We ran r2SCAN+rVV10 on potassium barium silver oxide (KBa2AgO4) (I4/mmm) and found that its volume is 18 Å³ per atom.

When rubidium sodium titanium oxide (RbNaTiO3) (C2/c) is calculated with r2SCAN+rVV10, the calculated band gap is 4.1 eV.

When SrSn5 (P6/mmm) is calculated with r²SCAN, the highest vibration at Γ, without the longitudinal shift is 141 cm⁻¹, the lowest optical vibration is 40 cm⁻¹ and the frequency of Sr in step with its own copies is 89 cm⁻¹.

When AlSbCl6 (P63) is calculated with r2SCAN+rVV10, the density is 2.65 g/cm³, the energy above competing phases is 68 meV/atom and the cohesive energy is 3.21 eV/atom.

When scandium hafnium antimonide (ScHf2Sb) (I-4) is calculated with r²SCAN, the spin polarisation of the current, negative for the minority spin is 0.0 %, the lowest plasma frequency of any direction is 1.28 eV, the highest plasma frequency of any direction is 2.29 eV, the resistivity times mean free path is 33.2 10⁻¹⁶ Ω m², the resistivity times mean free path, along the best axis is 18.9 10⁻¹⁶ Ω m² and the resistivity times mean free path, along the worst axis is 53.6 10⁻¹⁶ Ω m².

We ran r²SCAN on magnesium sulphide (F-43m) and found that its electronic permittivity is 3.76. As measured, MgS (rock salt, Fm-3m) has an electronic permittivity of 5.1.

When Ga9Sb7H2Te2 (Amm2) is calculated with r2SCAN+D4, the volume is 27 Å³ per atom.

We ran r²SCAN on stannite copper manganese tin selenide (I-42m) and found that its hole mass in the heaviest direction is 1.10 mₑ, its holes' distance to the next band at their edge is 0.05 eV, its electrons' least distance to the next band, among the states near their edge is 1.22 eV, its holes' least distance to the next band, among the states near their edge is 0.01 eV, its distance from the electrons' edge to the other spin's is 0.00 eV and its distance from the holes' edge to the other spin's is 0.00 eV.

When CuAlSeS (Pmm2) is calculated with an optimally tuned hybrid (PBE-based), the tuned share of exact exchange at short range is 26.5 % and the spread of the Wannier function that it's tuned on is 3.83 Å².

We ran r²SCAN on lanthanum nitride (LaN2) (I4/mmm) and found that its net moment is 0.0 μB per atom.

When potassium lead oxide (K2Pb2O3) (R-3m) is calculated with r²SCAN, the calculated band gap is 2.0 eV.

When K8Cr4UO18(NO3)2 (P-1) is calculated with r²SCAN, the static permittivity is 7.

When rhodium zirconium nitride (RhZr2N2) (I4/mmm) is calculated with r²SCAN, the net moment is 0.0 μB per atom.

When Bi2BrCl5 (C2) is calculated with r2SCAN+rVV10, the volume is 29 Å³ per atom.

When CuHS (Pmn2_1) is calculated with r2SCAN+D4, averaged at 300 K, the mean hole mass is 0.56 mₑ.

We ran r2SCAN+rVV10 on lanthanum copper silicide (LaCuSi) (P6_3/mmc) and found that its volume is 21 Å³ per atom. Experimentally, LaCuSi (P63/mmc) has a volume of 21.41 Å³/atom (diffraction).

When PdBrF (P2/c) is calculated with optB86b-vdW, the density is 5.53 g/cm³ and the energy above competing phases is 27 meV/atom.

We ran r2SCAN+rVV10 on HgSeO2F (P-1) and found that its calculated band gap is 3.1 eV.

We ran r2SCAN+rVV10 on the Zr-Sn compound ZrSn2 (Fddd) and found that its net moment is 0.0 μB per atom.

When CuSi2P3 (Cc) is calculated with r2SCAN+rVV10, the net moment is 0.0 μB per atom.

We ran r²SCAN on yttrium aluminum germanide (YAl2Ge2) (P-3m1) and found that its width of the hyperbolic range of photon energy is 0.51 eV, its chroma C* is 2, its lightness L* is 72, its redness a* is -1, its yellowness b* is -2 and its least plasma energy over polarisations is 1.83 eV.

When potassium cadmium tin phosphide (K2Cd2SnP) (P4mm) is calculated with r²SCAN, the phonon-limited resistivity at 300 K along the best direction is 23.07 μΩ cm, the ratio of the highest to the lowest resistivity by direction is 59.17, the phonon-limited resistivity at 77 K by Ziman's formula in r2SCAN is 7.61 μΩ cm, the rise of the phonon-limited resistivity with temperature at 300 K in r2SCAN is 0.34 % per K, the Drude lifetime of the electrons at 300 K in r2SCAN is 12.2 fs and the plasma energy in r2SCAN is 3.42 eV.

We ran r2SCAN+rVV10 on cesium sodium rhodium fluoride (Cs2NaRhF6) (P6_3mc) and found that its net moment is 0.0 μB per atom.

When vanadium telluride (V3Te4) (C2/m) is calculated with PBEsol, the largest atomic moment is 1.65 μB, the magnetisation is 0.00 T, the size of the spin polarisation at Fermi level is 0.0 % and the lead of parallel spins over the best other order is -53 meV per magnetic atom.